Calculations on Ba₂BrN₂ in No. 15 (-1.6% uniaxial strain along [100]) with PET-MAD-S 1.6 (machine-learned potential) (remark: without LO-TO splitting) yield a highest zone-center phonon of 1349 cm⁻¹. Calculations on AlBaCd in No. 139 with PBEsol (remark: without LO-TO splitting) yield a highest zone-center phonon of 226 cm⁻¹. Experimentally, unstrained InTaO4 (P2/c) has a highest zone-centre phonon of 829 cm⁻¹ (powder, Raman scattering). With PBEsol, we obtain for InTaO4 in Cmmm (+1.5% shear strain between [010] and [100]) (remark: without LO-TO splitting) a highest zone-center phonon of 792 cm⁻¹. With PET-OMAD-S+D3(BJ) (machine-learned potential), we obtain for Al₆As₅Sb in No. 21 (remark: without LO-TO splitting) a highest zone-center phonon of 382 cm⁻¹. In experiments on unstrained MgO3Ti (R-3), the highest zone-centre phonon is 714 cm⁻¹ (powder, 293 K, Raman spectroscopy). Calculations on geikielite (MgO₃Ti) (-1.2% uniaxial strain along [1-100]) with r²SCAN (remark: without LO-TO splitting) yield a highest zone-center phonon of 722 cm⁻¹. Calculations on BrFeNaO₆ in No. 149 with HSE06 (remark: without LO-TO splitting) yield a highest zone-center phonon of 757 cm⁻¹. With r²SCAN, we obtain for Cd4Co in I4/m (+1.5% biaxial strain in the (001) plane) (remark: doubtful: this method may have relaxed the cell to another structure than the given one; without LO-TO splitting) a highest zone-center phonon of 219 cm⁻¹. With rVV10, we obtain for BaBi2S4 in R-3m (remark: without LO-TO splitting) a highest zone-center phonon of 252 cm⁻¹.